Calculated properties

HfTaPt6 [P63/mmc]; r²SCAN; root-mean-square band velocity at EF: 2.99 10⁵ m/s; Drude plasma frequency for E ∥ a: 2.63 eV; b-axis plasma frequency: 2.63 eV; plasma frequency along the c axis: 1.99 eV
ordered Mg₀.₁₂₅Cd₀.₈₇₅O [No. 156], temperature: 300; HSE06; lattice thermal conductivity along the most conductive direction at 300 K from the Boltzmann transport equation with HSE06: 11.71 W/m-K; isotropic average of κl at 300 K in the absence of isotopic disorder (HSE06 Boltzmann transport calculation): 10.53 W/m-K; 4ph share of the total scattering rate of heat-carrying phonons at 300 K (HSE06 phonon BTE): 11.8 %; κ-weighted median phonon MFP (HSE06, BTE, 300 K): 74.4 nm; HSE06 lattice thermal conductivity in the a direction at 300 K from the phonon BTE: 9.34 W/m-K; κph,b (300 K, HSE06 BTE): 9.34 W/m-K
Bi₂TiO₅ [No. 36]; G0W0 from r2SCAN; calculated difference between the direct and fundamental G0W0 band gaps without excitonic effects: 0.00 eV
Dy₃MgIn(100) surface [No. 63]; r²SCAN; work function: 3.44 eV
KBrF₄(112) surface [No. 140]; r2SCAN+rVV10; specific surface energy: 0.27 J/m^2
BaIn4Te7 [Pc]; HSE06; calculated lowest direct bandgap: 1.82 eV
Sc₄Al₂O [No. 139]; r²SCAN; visible light transmittance of a film 10 nm thick: 31 %; −Re(ε)/Im(ε) at a wavelength of 633 nm: 0.05; optical reflectivity at a wavelength of 633 nm: 52 %; reflectance contrast between polarisations at 633 nm: 0 points; ⟨ε2^inter⟩ (λ = 800–2500 nm): 35.2; ⟨σ_abs⟩/V over the 700–1350 nm band for a small sphere in H₂O: 5.6 μm² per μm³
CuAu-type LiBi; LDA; ρ: 8.05 g/cm³; ΔE vs. competing phases: -17 meV per atom; Fermi-level density of states: 0.31 per eV per atom; vs measured: density = 7.43 g/cm³ (tetragonal, X-ray)
NdGeSi [Imma]; phonons alone in r2SCAN, at 300 K; mean free path of conduction electrons at 300 K with the r2SCAN meta-GGA: 6.2 nm
PbNd₂Si₂Se₈(311̄) surface [No. 9]; r2SCAN+rVV10; specific surface energy: 0.43 J/m^2
kesterite-type Cu₂ZnGeS₄; r2SCANh; magnetization M: 0.00 μB per atom
Nb₂CuSi₂(121) surface [No. 71]; r2SCAN+rVV10; specific surface energy: 2.03 J/m^2
Al₁₁Se₁₆ [No. 115]; r2SCAN, from the Fermi surface; mean intraband plasma frequency: 2.24 eV
CaZn₂Se₃ [No. 9]; r²SCAN; ρ: 4.29 g/cm³; ΔE vs. competing phases: 150 meV per atom; cohesive energy per atom: 3.29 eV atom⁻¹
Ta₃N(202̄1) surface [No. 182]; r²SCAN; work function: 3.72 eV
α-MnMoO₄, temperature: 300; Boltzmann equation in PET-OMat, on a structure that the potential relaxed and DFT didn't (remark: without scattering by spins); MLIP-BTE ⟨κ_lat⟩ at 300 K: 1.35 W/m-K; largest principal value of the lattice thermal conductivity tensor at 300 K (machine learning interatomic potential, phonon BTE): 1.44 W/m-K; smallest eigenvalue of κ_lat (ML potential, phonon BTE, T = 300 K): 1.20 W/m-K; highest-to-lowest directional ratio of lattice thermal conductivity κl at 300 K obtained by solving the BTE with a machine learning potential (MLP): 1.21; directionally averaged lattice thermal conductivity κL of the isotopically pure crystal at 300 K from the phonon BTE with an ML potential: 1.35 W/m-K; lattice contribution to the a-axis thermal conductivity at 300 K (MLFF + BTE): 1.41 W/m-K
TeSe₅ [No. 5]; r²SCAN; bulk elastic modulus: 14 GPa
4H-BaRhO₃ [No. 194]; r²SCAN; shear modulus of elasticity: 54 GPa; Young modulus: 140 GPa
Cu₂BeSiTe₄ [No. 121]; HSE06+D3; volume: 23.9 Å3/atom
ErNi₂P₂ [No. 139]; r2SCAN+rVV10 (remark: 4f moments left out); magnetization M: 0.00 μB per atom
spinel Ag₂MoO₄; HSE06; calculated lowest direct bandgap: 3.65 eV; ρ: 6.03 g/cm³; ΔE vs. competing phases: -33 meV per atom; vs measured: optical gap = 3.38 eV (the highest of five samples, the lowest being 3.30 eV, at an unstated temperature, by diffuse reflectance, on a powder), density = 6.18 g/cm³
Sc₅Zr₃N₈ [No. 166]; Meep, on r2SCAN; extinction ratio of the wire grid at 365 nm: 8.5 dB; transmittance of the wire-grid polariser at a wavelength of 365 nm: 79 %
HgCd2S3 [Cmc21]; r2SCAN+rVV10; shear modulus of elasticity: 15 GPa; Young modulus: 41 GPa
Sr5Ge2Bi [I4/mcm]; r²SCAN; calculated energy band gap: 0.00 eV